Simulation summary

B1 NpS, +1.6% biaxial strain in the (001) plane; HSE12s (remark: doubtful: the cells may be in different spin or electronic states, so their differences needn't come from the stated change); density of states within about 0.2 eV of the Fermi level 1.058 states/eV per atom; spin polarisation near the Fermi level 67.88 %; largest spin moment on one atom 3.693 μB; energy relative to the unstrained cell -23.11 meV/atom; mean in-plane stress, positive in tension 1.461 GPa; vs measured: unstrained NpS (Fm-3m): ordered moment 0.9 μB (for Np, 4.2 K)
Ta<sub>4</sub>C<sub>3</sub>P (R-3m); PET-MAD-S 1.6 (machine-learned potential); formation energy -0.7 eV/atom
ordered Zn<sub>0.5</sub>Hg<sub>0.5</sub>S<sub>0.25</sub>Te<sub>0.75</sub> (R3m); DFT-PBEsol; volume 29 Å³/atom
AgCu<sub>2</sub>SbTe<sub>4</sub> (I-42m); DFT-PBEsol; computed band gap 0.0 eV
Hf<sub>2</sub>NbWC<sub>4</sub> (C2/m); SevenNet-0 (machine-learned potential); lowest optical phonon at the zone centre (negative if imaginary) 72.64 cm⁻¹
MnNiSn (P6<sub>3</sub>/mmc); DFT-PBEsol; bulk modulus 130 GPa
In<sub>5</sub>BAs<sub>6</sub> (Pm), +2% biaxial strain in the (001) plane, other dimensions held; DFT-PBEsol; energy relative to the unstrained cell 7.730 meV/atom; mean in-plane stress, positive in tension 2.587 GPa
Rh2Pt4In7Sn (Pm), +0.8% uniaxial strain along [100]; DFT-r2SCAN; lattice constant a 7.277 Å; lattice constant b 4.161 Å; lattice constant c 9.939 Å; density 10.85 g/cm³; mean distance to the nearest neighbour 2.696 Å; shortest distance from Rh to its first shell of neighbours 2.721 Å
FePb<sub>2</sub>SeTe<sub>2</sub> (C2/m); DFT-PBEsol (remark: doubtful: the cells may differ in a second way, such as a distortion that only some of them made, so their differences needn't come from the stated change); mean distance to the nearest neighbour 2.720 Å; lattice constant a 7.512 Å; lattice constant b 12.71 Å; lattice constant c 7.630 Å; β of the conventional cell 113.7 °; mean distance from the Pb site to its 6 nearest neighbours 3.153 Å
PdNiPtSi<sub>2</sub> (Pmc2<sub>1</sub>), +1.2% biaxial strain in the (100) plane; DFT-HSE06; density of states within about 0.2 eV of the Fermi level 0.106 states/eV per atom; energy relative to the unstrained cell 2.736 meV/atom; mean in-plane stress, positive in tension 2.662 GPa
NaInBiH (P6<sub>3</sub>mc); DFT-r2SCAN; volume 26 Å³/atom
Sr<sub>2</sub>SnBr<sub>8</sub> (C2/m); DFT-r2SCAN; volume 34 Å³/atom
B2 PdIn, +3% biaxial strain in the (111) plane, other dimensions held; DFT-HSE06; density of states within about 0.2 eV of the Fermi level 0.271 states/eV per atom; mean Fermi velocity 13.45 10⁵ m/s; energy relative to the unstrained cell 23.02 meV/atom; mean in-plane stress, positive in tension 6.965 GPa
C<sub>10</sub>H<sub>6</sub>Br<sub>2</sub>AuI<sub>4</sub>N<sub>2</sub> (P-1); r2SCAN+D3(BJ); volume 18 Å³/atom
Bi2SeO6 (Cmce), on the lattice of Bi2TeO6; DFT-r2SCAN; computed band gap 0.8 eV
In4AlPAs4 (Imm2); DFT-PBEsol (remark: doubtful: the gap is so narrow that the bands may be crossed or inverted); computed band gap 0.1 eV
CoP<sub>2</sub>O<sub>6</sub> (P-31m), on the lattice of CoAs2O6; DFT-PBEsol; bulk modulus 97 GPa
Mn<sub>3</sub>AlTe<sub>6</sub> (Pm), at 3 GPa; DFT-r2SCAN; net magnetic moment 1.0 μB/atom
Hf2Si5C4Ge3 (R3m), at 1 GPa; vdW-DF2; density of states within about 0.4 eV of the Fermi level 0.278 states/eV per atom
CrFCl2 (Immm); vdW-DF-C09; lowest optical phonon at the zone centre (negative if imaginary) 133.3 cm⁻¹
LiRhSe<sub>2</sub> (P-3m1); DFT-PBEsol; hole mass (harmonic mean over directions) 0.568 m_e; shear modulus (Hill average) 35.98 GPa; Young's modulus (Hill average) 90.72 GPa; elastic constant C11 148.7 GPa; elastic constant C12 54.13 GPa
BaBiSe<sub>2</sub>F (P4/nmm), +0.5% uniaxial strain along [110]; DFT-HSE06; computed smallest direct gap 1.104 eV; energy relative to the unstrained cell 0.158 meV/atom; uniaxial stress, positive in tension 0.422 GPa
C9H3Cl2NO2S (C2/c), at 4.5 GPa; DD-r2SCANH; computed smallest direct gap 4.653 eV
Al<sub>6</sub>P<sub>4</sub>SbAs (C222); DFT-PBEsol; volume 22 Å³/atom
ScSb (P4/mmm); DFT-PBEsol (remark: doubtful); formation energy -0.7 eV/atom; vs measured: ScSb (Fm-3m): formation enthalpy -224 kJ/mol, or -1.161 eV/atom (298 K, direct synthesis calorimetry)
Nb<sub>2</sub>VSe<sub>4</sub>Te<sub>2</sub> (P3m1); rev-vdW-DF2; volume 24 Å³/atom
C<sub>7</sub>H<sub>4</sub>Cl<sub>2</sub>O (P2<sub>1</sub>), at 2 GPa; DSH; computed band gap 4.7 eV
B<sub>2</sub>PAs (R3m), -1.2% biaxial strain in the (10-10) plane; r2SCAN-L; mean electron effective mass 0.31 m_e
Hf<sub>4</sub>ZrTiS<sub>2</sub>Se<sub>10</sub> (P1), +3% biaxial strain in the (001) plane, other dimensions held; rev-vdW-DF2; energy relative to the unstrained cell 11.08 meV/atom; mean in-plane stress, positive in tension 2.352 GPa
CaSnBi2O8 (Cmmm); DFT-PBEsol; lowest optical phonon at the zone centre (negative if imaginary) 58.02 cm⁻¹
BaBi (P6<sub>3</sub>/mmc); DFT-r2SCAN; lattice constant a 5.526 Å; lattice constant c 6.876 Å; density 6.324 g/cm³; mean distance to the nearest neighbour 3.531 Å
HfMn<sub>2</sub>As<sub>2</sub> (I4/mmm); vdW-DF3-opt2; volume 15 Å³/atom